DFT results

- CdSnP$_{2}$ chalcopyrite: GGA-PBE lattice parameter along the a axis 5.979 Å, c lattice constant 11.723 Å [observed: a = 5.9, c = 11.52 Å]
- gamma-InSe: BLYP (remark: it relaxed far from the starting structure) heat of formation -0.59 eV/atom [observed: formation enthalpy = -118 kJ/mol (powder, 298 K, standard enthalpy from Barin's thermochemical tables)]
- InSb2Se4Br (space group C2/m): r²SCAN0 lattice parameter along the a axis 21.326 Å, lattice constant b 3.988 Å, c lattice constant 12.354 Å, β 119.43 degrees [observed: a = 20.772, b = 4.002, c = 11.939 Å (293 K, X-ray diffraction, on the paper's own axes)]
- LiF: PET-OMAD, harmonic, on a structure that the potential relaxed and DFT didn't (remark: without LO-TO splitting) top zone-centre optical mode 286 cm⁻¹ [observed: highest zone-centre phonon = 305.2 cm⁻¹]
- MnBr$_{2}$ (space group P$\bar{3}$m1, no. 164): BEEF-vdW average volume per atom 29.6 Å³/atom
- Cs$_{2}$CuNbSe$_{4}$ (space group Fddd, no. 70): vdW-DF2 lattice parameter along the a axis 5.986 Å, lattice constant b 15.037 Å, c lattice constant 26.149 Å [observed: a = 5.804, b = 14.486, c = 25.418 Å (293 K, diffraction, on the paper's own axes)]
- uvarovite (Ca$_{3}$Cr$_{2}$Si$_{3}$O$_{12}$): MS2 heat of formation -2.92 eV/atom [observed: formation enthalpy = -6034.6 kJ/mol, or -3.1272 eV/atom (uvarovite, 298 K)]
- Ca3WO6 (space group P21/c): BEEF-vdW theoretical E$_{g}$ (direct) 3.44 eV